antifluorite Li2S [Fm-3m] (at 10 GPa) was studied in HSE06@PBE, where its computed minimum vertical band gap equals 6.167 eV. Within GFN1-xTB (tight binding), SiC [P-6m2] (-0.5% biaxial strain in the (0001) plane) (remark: doubtful: it relaxed to a cell whose proportions differ from the given one's by over 8%; without LO-TO splitting) is found to have a highest-frequency Γ mode without LO–TO splitting of 918 cm⁻¹. When unstrained SiC (3-layer polytype, F-43m) is measured, the highest zone-centre phonon is 795 cm⁻¹ (Raman). Zr2Ni [I4/mcm] (+2.4% uniaxial strain along [100]) was studied in DFT (PBEsol), where its ρ(300 K) equals 75.1 uOhm cm. InAlN2 [R-3m] (+2.25% shear strain between [1-100] and [0001]) was studied in PET-OMAD-S (machine-learned potential), where its strain energy equals 1.961 meV atom⁻¹ and its tangential stress equals 2.693 GPa. hexagonal hafnium diboride was studied in DFT (PBE), where its density of states within about 0.2 eV of the Fermi energy equals 0.100 states/eV per atom, its direction-averaged Drude plasma frequency equals 4.718 eV, its ωp (basal plane) equals 4.783 eV, its ωp ∥ c equals 4.586 eV, its ρ0λ averaged over transport directions equals 21.55 10⁻¹⁶ Ω m² and its bulk resistivity × MFP, basal plane equals 21.04 10⁻¹⁶ Ω m². ScAlN2 [P4/nmm] (+2.4% biaxial strain in the (001) plane, other dimensions held) was studied in RPBE, where its strain energy equals 14.49 meV atom⁻¹ and its average in-plane normal stress (+ tensile, − compressive) equals 8.980 GPa. Within DFT (PBE), Li (lithium) [Im-3m, cubic] (at 0.5 GPa) is found to have an average volume per atom of 19.6 Å^3/atom. In the lab, Li (Im-3m) at ambient pressure shows a volume of 21.61 Å³/atom (293 K, diffraction). blue gold (AuIn2) (at 2 GPa) was studied in PET-OMat-S (machine-learned potential), where its average volume per atom equals 23.7 Å^3/atom. When AuIn2 (Fm-3m) at ambient pressure is measured, the volume is 22.91 Å³/atom (diffraction).